ordered BiSbSe0.5STe1.5, atomically thin sheet; GGA-PBE; unit-cell parameter a: 4.221 Å; b: 7.297 Å; mean nearest-neighbour distance: 2.840 Å; thickness between the outermost atoms: 7.397 Å
monoclinic ordered Hf0.75Zr0.25S1.5Se0.5 (Pm), (001) in-plane biaxial strain of +3%; PBE+D3(BJ); unit-cell parameter a: 6.487 Å; b: 3.751 Å; cell length c: 11.54 Å; ρ: 5.780 g/cm³; mean nearest-neighbour distance: 2.584 Å; minimum distance from Zr to its nearest neighbors: 2.564 Å
monoclinic ordered In0.25Ga0.375Al0.375N (Pm), (001) in-plane biaxial strain of -1%; GGA-PBEsol; unit-cell parameter a: 5.544 Å; b: 3.201 Å; cell length c: 10.66 Å; ρ: 5.546 g/cm³; mean nearest-neighbour distance: 1.929 Å; minimum distance from N to its nearest neighbors: 1.863 Å
rhombohedral VGe2Sb (R3m); GGA-PBEsol; unit-cell parameter a: 3.631 Å; cell length c: 20.11 Å; ρ: 6.896 g/cm³; mean nearest-neighbour distance: 2.571 Å
tetragonal Y2PCl3 (P4/mmm); GGA-PBEsol; unit-cell parameter a: 5.471 Å; cell length c: 5.230 Å; ρ: 3.342 g/cm³; mean nearest-neighbour distance: 2.655 Å; minimum distance from Y to its nearest neighbors: 2.615 Å; longest Y–neighbour distance in the first coordination sphere: 2.736 Å
tetragonal ZrSnS4 (P-4m2), at 1 GPa; GGA-PBEsol; unit-cell parameter a: 4.337 Å; cell length c: 6.625 Å; ρ: 4.507 g/cm³; mean nearest-neighbour distance: 2.505 Å; minimum distance from Sn to its nearest neighbors: 2.538 Å; longest Sn–neighbour distance in the first coordination sphere: 2.538 Å
CaAg (Cmcm), -0.5% biaxial strain in the (001) plane; r²SCAN; unit-cell parameter a: 4.094 Å; b: 11.26 Å; cell length c: 4.638 Å; ρ: 4.595 g/cm³; mean nearest-neighbour distance: 3.011 Å; minimum distance from Ag to its nearest neighbors: 2.850 Å; vs measured: CaAg (Cmcm): a = 4.058, b = 11.457, c = 4.654 Å (diffraction, on the paper's own axes)
monoclinic ordered Sc0.75Al0.25N (P21/m), (001) in-plane biaxial strain of -3.6%; r²SCAN; unit-cell parameter a: 5.207 Å; b: 3.001 Å; cell length c: 10.45 Å; ρ: 4.489 g/cm³; mean nearest-neighbour distance: 2.127 Å; minimum distance from Al to its nearest neighbors: 2.054 Å
trigonal NiCu7In4 (P-3m1), at 4 GPa; r²SCAN; unit-cell parameter a: 4.275 Å; cell length c: 10.73 Å; ρ: 9.416 g/cm³; mean nearest-neighbour distance: 2.602 Å; minimum distance from Cu to its nearest neighbors: 2.573 Å; longest Cu–neighbour distance in the first coordination sphere: 3.056 Å
rhombohedral CuAlC2O6 (R-3); GGA-PBEsol; unit-cell parameter a: 4.574 Å; cell length c: 14.90 Å; ρ: 3.886 g/cm³; mean nearest-neighbour distance: 1.447 Å
trigonal PbSnBr6 (P312); r2SCAN+D3(BJ); unit-cell parameter a: 7.170 Å; cell length c: 6.460 Å; ρ: 4.650 g/cm³; mean nearest-neighbour distance: 2.682 Å
orthorhombic ordered CsSnBr1.5I1.5 (Cmmm), uniaxial [100] strain of -0.5%; GGA-PBEsol; unit-cell parameter a: 11.90 Å; b: 12.36 Å; cell length c: 5.740 Å; ρ: 4.421 g/cm³; mean nearest-neighbour distance: 3.130 Å; minimum distance from Cs to its nearest neighbors: 3.833 Å
PdPb2 (I4/mcm), +1% biaxial strain in the (001) plane; r²SCAN; unit-cell parameter a: 7.014 Å; cell length c: 5.842 Å; ρ: 12.04 g/cm³; mean nearest-neighbour distance: 2.977 Å; minimum distance from Pd to its nearest neighbors: 2.921 Å; longest Pd–neighbour distance in the first coordination sphere: 3.005 Å; vs measured: unstrained PdPb2 (CuAl2 type, I4/mcm): a = 6.849, c = 5.833 Å (X-ray diffraction)
zinc-blende boron phosphide (F-43m), uniaxial [111] strain of -3%; GGA-PBEsol; unit-cell parameter a: 4.486 Å; ρ: 3.076 g/cm³; mean nearest-neighbour distance: 1.918 Å; minimum distance from P to its nearest neighbors: 1.918 Å; longest P–neighbour distance in the first coordination sphere: 1.951 Å; mean transverse normal strain: 0.317 %; vs measured: unstrained BP (cubic, F-43m): density = 2.97 g/cm³ (theoretical density); unstrained BP (zincblende, F-43m): a = 4.538 Å (298 K)
tetragonal TiNbC2 (P4/mmm); GGA-PBEsol; unit-cell parameter a: 3.102 Å; cell length c: 4.364 Å; ρ: 6.518 g/cm³; mean nearest-neighbour distance: 2.182 Å
trigonal TaSnS2Se2 (P3m1); PBE+D3(BJ); unit-cell parameter a: 3.575 Å; cell length c: 11.86 Å; ρ: 6.599 g/cm³; mean nearest-neighbour distance: 2.569 Å; minimum distance from Sn to its nearest neighbors: 2.560 Å; longest Sn–neighbour distance in the first coordination sphere: 2.661 Å